HSE predicts that CaTa2O(P4O13)(P2O7) (C2/m) has a calculated direct gap Eg^dir of 4.85 eV, a calculated E_gap with SO coupling of 4.81 eV and a calculated direct gap Eg,dir with spin-orbit coupling included of 4.81 eV.
HSE predicts that CsNpSbO6 (Imma) has a calculated direct gap Eg^dir of 2.93 eV.
r²SCAN predicts that trigonal MnLiIO6 (P312, trigonal) has a calculated direct gap Eg^dir of 2.63 eV and a calculated E_gap with SO coupling of 2.38 eV.
HSE gives La5CoRe3O16 (P-1) a calculated direct gap Eg^dir of 1.48 eV.
HSE predicts that triclinic Li3FeVP4O14 (P1, triclinic) has a calculated direct gap Eg^dir of 3.32 eV.
r²SCAN+rVV10 gives monoclinic SrGeS3 (C2/m, monoclinic) a calculated direct gap Eg^dir of 2.58 eV.
HSE gives monoclinic yttrium silver tin selenide YAgSn2Se4 (P2/m, monoclinic) a calculated direct gap Eg^dir of 1.03 eV, a calculated E_gap with SO coupling of 0.89 eV and a calculated direct gap Eg,dir with spin-orbit coupling included of 0.98 eV.
HSE predicts that orthorhombic SrTeSe2 (Pmn2_1, orthorhombic) has a calculated direct gap Eg^dir of 1.73 eV, a calculated E_gap with SO coupling of 1.29 eV and a calculated direct gap Eg,dir with spin-orbit coupling included of 1.63 eV.
HSE predicts that trigonal Cm2PoS2 (P-3m1, trigonal) has a calculated direct gap Eg^dir of 2.85 eV and a calculated E_gap with SO coupling of 1.74 eV.
HSE gives monoclinic PmCsSiO4 (P2_1/m, monoclinic) (remark: 4f levels left out) a calculated direct gap Eg^dir of 6.25 eV.
HSE predicts that wurtzite AlP (P6_3mc, hexagonal) has a calculated direct gap Eg^dir of 3.22 eV and a calculated E_gap with SO coupling of 2.65 eV. Measurements on AlP (F-43m) find a smallest direct gap of 3.6 eV (298 K) and a band gap of 2.5 eV (4 K, excitonic edge of the indirect gap).
GW (G0W0@r²SCAN) predicts that monoclinic ZnNa2SiO4 (Pc, monoclinic) has a calculated direct gap Eg^dir of 6.74 eV, a renormalisation factor Z at the valence-band maximum of 0.79, a quasiparticle renormalization factor Z at the CBM of 0.86, a calculated E_gap with SO coupling of 6.51 eV and a calculated direct gap Eg,dir with spin-orbit coupling included of 6.74 eV.
HSE gives tetragonal rubidium indium bromide Rb4InBr5 (I4, tetragonal) a calculated direct gap Eg^dir of 3.92 eV and a calculated E_gap with SO coupling of 3.85 eV.
HSE predicts that Rb2CdUSe4 (P2/m) has a calculated direct gap Eg^dir of 2.53 eV.
HSE gives monoclinic AuSO4 (C2/c, monoclinic) a calculated direct gap Eg^dir of 2.47 eV and a calculated E_gap with SO coupling of 2.36 eV.
HSE gives Ca2YMoO6 (C2/m) a calculated direct gap Eg^dir of 1.72 eV.
HSE predicts that rhombohedral sodium silver antimonide Na3Ag3Sb2 (R-3m, rhombohedral) has a calculated direct gap Eg^dir of 0.96 eV, a calculated E_gap with SO coupling of 0.47 eV and a calculated direct gap Eg,dir with spin-orbit coupling included of 0.79 eV.
HSE gives cubic francium rubidium cerium chloride Fr2RbCeCl6 (Fm-3m, cubic) a calculated direct gap Eg^dir of 4.33 eV.
HSE gives rhombohedral Mg2SBr2 (R-3m, rhombohedral) a calculated direct gap Eg^dir of 5.23 eV and a calculated E_gap with SO coupling of 4.95 eV.
HSE predicts that monoclinic C12H8N4S4Zn (C2/c, monoclinic) has a calculated direct gap Eg^dir of 3.77 eV and a calculated E_gap with SO coupling of 3.75 eV.
r²SCAN+rVV10 gives EuSnI4 (P2/m) a calculated direct gap Eg^dir of 0.78 eV and a calculated E_gap with SO coupling of 0.43 eV.
HSE gives rhombohedral sodium lead tin fluoride Na2PbSnF6 (R3, rhombohedral) a calculated direct gap Eg^dir of 4.90 eV, a calculated E_gap with SO coupling of 4.60 eV and a calculated direct gap Eg,dir with spin-orbit coupling included of 4.60 eV.
HSE predicts that triclinic rubidium iron iodide Rb3Fe2I8 (P1, triclinic) has a calculated direct gap Eg^dir of 1.39 eV and a calculated E_gap with SO coupling of 1.36 eV.
HSE gives monoclinic C14H7N3O6 (P2/c, monoclinic) a calculated direct gap Eg^dir of 3.33 eV and a calculated E_gap with SO coupling of 3.14 eV.
HSE predicts that monoclinic CmAtBr2 (C2/m, monoclinic) has a calculated direct gap Eg^dir of 4.18 eV and a calculated E_gap with SO coupling of 3.08 eV.
HSE gives triclinic strontium silver iridium oxide Sr2AgIrO6 (P-1, triclinic) a calculated direct gap Eg^dir of 1.59 eV.
r²SCAN gives YF3 (P63cm) a calculated direct gap Eg^dir of 8.54 eV.
HSE predicts that tetragonal sodium cerium oxide Na6CeO5 (I4mm, tetragonal) has a calculated direct gap Eg^dir of 4.08 eV, a calculated E_gap with SO coupling of 4.03 eV and a calculated direct gap Eg,dir with spin-orbit coupling included of 4.07 eV.
r²SCAN gives BaGa2Si2O8 (C2/c) a calculated direct gap Eg^dir of 4.83 eV.
HSE gives tetragonal Sr4SbTe2Br (I4/mmm, tetragonal) a calculated direct gap Eg^dir of 1.72 eV, a calculated E_gap with SO coupling of 1.56 eV and a calculated direct gap Eg,dir with spin-orbit coupling included of 1.58 eV.
HSE predicts that elpasolite GdNaRb2F6 has a calculated direct gap Eg^dir of 8.35 eV.
HSE predicts that vacancy-ordered double perovskite PdK2Cl6 (Fm-3m, cubic) has a calculated direct gap Eg^dir of 2.27 eV and a calculated E_gap with SO coupling of 2.23 eV.